DFT results

rev-vdW-DF2 run on α-MoO3 [Pnma] finished: theoretical electronic band gap = 1.8 eV; vs observed: optical gap 3.0 eV (optical absorption)
DFT (PBE) run on Zn2SSe [P-4m2], +0.8% biaxial strain in the (110) plane finished: energy difference ΔE with respect to the unstrained lattice = 0.538 meV per atom, mean in-plane stress σ∥ (positive = tensile) = 0.629 GPa
MACE-MPA-0+D3(BJ) (machine-learned potential) run on O6 Pb2 Sn1 Ti1 [P4/mmm] finished: lowest optical-branch frequency at the BZ center (negative for an imaginary mode) = -214.1 cm-1
DFT-LDA run on Ca1 O3 Zr1 [P3m1], +2% equibiaxial strain in (0001) finished: lowest optical-branch frequency at the BZ center (negative for an imaginary mode) = 172.2 cm-1, mean high-frequency relative permittivity = 4.711, orientationally averaged refractive index in the long-wavelength limit = 2.171, refractive index difference ne − no = -0.070; vs observed: unstrained Ca1 O3 Zr1 (orthorhombic perovskite, Pnma): refractive index 2.05 (at 589 nm, least principal value)
r2SCAN meta-GGA run on TiMoN2 [P63/mmc], at 16 GPa finished: V/N = 9 Å^3/atom
r2SCAN meta-GGA run on Ag1 Co2 Ni1 [Pmm2] finished: N(E) within ~0.2 eV of EF = 0.900 states/eV per atom, ⟨vF⟩ = 2.956 10⁵ m/s, near-EF spin polarization = -68.70 %, maximum local spin moment = 2.024 μB
GLLB-SC run on ordered Ge0.5Si0.5O2 [P2_1], under 2 GPa pressure finished: me* = 0.59 m₀
DFT (PBE) run on tetragonal perovskite SrHfO3 finished: theoretical electronic band gap = 4.2 eV; vs observed: SrHfO3 (cubic perovskite, Pm-3m): band gap 6.1 eV
DFT (PBE) run on Fe2 Li1 Tl1 [P6_3/mmc] finished: net magnetization = 1.2 Bohr magnetons per atom
DFT-LDA run on W2Ta2Se7Te [P3m1] finished: theoretical electronic band gap = 0.0 eV
PBE+D3(BJ) run on ordered GaTe0.5Se0.5 [P3m1] finished: hole effective mass (harmonic mean over directions) = 0.119 m₀, isotropic shear modulus μ (Hill approximation) = 18.76 GPa, E_Hill = 46.42 GPa, C11 = 80.91 GPa, C12 = 22.39 GPa
GLLB-SC run on Cd1 Pb5 Te6 [C2/m] finished: me* = 0.19 m₀
PET-OMat-S (machine-learned potential) run on ordered AlP0.25As0.5Sb0.25 [Pmm2] finished: isotropic shear modulus μ (Hill approximation) = 37.96 GPa, E_Hill = 95.28 GPa, Poisson's ratio (Voigt–Reuss–Hill average) = 0.255, theoretical Vickers hardness (Hv, empirical model) = 5.732 GPa, polycrystalline longitudinal sound velocity = 5.739 km/s, transverse sound velocity vt of the polycrystalline aggregate = 3.291 km/s
DFT (PBE) run on CsCl-type LiAg [Pm-3m], +1% uniaxial strain along [110] finished: N(E) within ~0.2 eV of EF = 0.294 states/eV per atom
rev-vdW-DF2 run on CrTaSe4 [P-6m2] (remark: doubtful) finished: V/N = 20 Å^3/atom
DFT (PBEsol) run on Ge2 Ni1 Pd2 Si1 [P-4m2], -3.6% (001) biaxial strain, out-of-plane dimension fixed finished: N(E) within ~0.2 eV of EF = 0.278 states/eV per atom, energy difference ΔE with respect to the unstrained lattice = 48.20 meV per atom, mean in-plane stress σ∥ (positive = tensile) = -16.06 GPa
DFT (PBEsol) run on zircon (ZrSiO4), +1.5% equibiaxial strain in (100) finished: hole effective mass (harmonic mean over directions) = 2.323 m₀, energy difference ΔE with respect to the unstrained lattice = 7.321 meV per atom, mean in-plane stress σ∥ (positive = tensile) = 7.326 GPa
DFT-LDA run on Ca1 I2 [P6_3mc] finished: theoretical electronic band gap = 3.1 eV; vs observed: Ca1 I2 (P-3m1): band gap 6.0 eV
PET-OMat-S (machine-learned potential) run on Au2 Ge1 In1 La2 [P3m1], ε_[1-100] = +2%, uniaxial finished: energy difference ΔE with respect to the unstrained lattice = 1.302 meV per atom, uniaxial tensile stress (negative in compression) = 0.862 GPa
MACE-MPA-0 (machine-learned potential) run on cubic perovskite BaMoO3, -1% equibiaxial strain in (110) finished: energy difference ΔE with respect to the unstrained lattice = 1.927 meV per atom, mean in-plane stress σ∥ (positive = tensile) = -2.180 GPa
LAK run on Ge1 Ni6 Si2 [P-62m] finished: N(E) within ~0.2 eV of EF = 0.341 states/eV per atom
DFT (PBE) run on Bi2 Co1 Cr1 O6 [P4mm] finished: N(E) within ~0.2 eV of EF = 0.276 states/eV per atom, near-EF spin polarization = 80.15 %, maximum local spin moment = 2.101 μB
rev-vdW-DF2 run on ordered Sn0.5Ge0.5O [Cmc2_1] finished: me* = 0.44 m₀
DFT (PBE) run on Ga2 In1 Sb3 [Imm2] finished: V/N = 32 Å^3/atom
HSEsol run on Ga1 S1 [P6_3/mmc] finished: theoretical electronic band gap = 0.0 eV; vs observed: Ga1 S1 (phase not stated): band gap 2.5 eV (indirect, bulk)
rSCAN run on C3 Hf1 N3 Ti5 [Cm], +3.6% equibiaxial strain in (100) finished: theoretical electronic band gap = 0.0 eV
MACE-MPA-0 (machine-learned potential) run on Ga2 In1 O6 Sc1 [R3], R3-ordered, unlike-pair fraction 50% finished: Debye temperature ΘD from the average sound velocity = 513.6 K
PET-OMAD-S (machine-learned potential) run on Ba2LaCu3O7 [Pmmm], at 7.5 GPa finished: V/N = 13 Å^3/atom
DFT (PBE) run on ordered Al0.25In0.75P [P-43m] finished: hole effective mass (harmonic mean over directions) = 0.208 m₀
rigid-ion Morse (force field) run on Ge1 O4 Ti1 [Cmmm], -1% equibiaxial strain in (100) finished: V/N = 10 Å^3/atom
HSEsol run on ordered Si0.5Sn0.5 [Imm2], +1.2% equibiaxial strain in (001) finished: theoretical lowest direct band-gap energy E_dir = 0.226 eV
r2SCAN meta-GGA run on Ga1 P1 finished: V/N = 21 Å^3/atom; vs observed: volume 20.24 Å³/atom (diffraction)